Calculated properties

When ordered Cd0.5Zn0.5Se0.5S0.5 in P3m1 is calculated with HSE06 hybrid DFT, the calculated smallest direct gap is 2.29 eV. In experiments on Cd0.5Zn0.5Se0.5S0.5 (wurtzite, P63mc), the band gap is 2.43 eV (film, 300 K, optical transmission). When LiAlC2N4 in I-42d is calculated with B3LYP, the calculated Eg is 6.10 eV. When YBO3 in R32 is calculated with r2SCAN, static, by perturbation theory, the maximum static SHG coefficient for parallel polarizations is 4.27 pm/V and the powder-averaged static SHG coefficient is 2.95 pm/V. We ran r2SCAN meta-GGA on Li7CN2 in P4/mmm and found that its shear modulus is 8 GPa and its Young's modulus E is 20 GPa.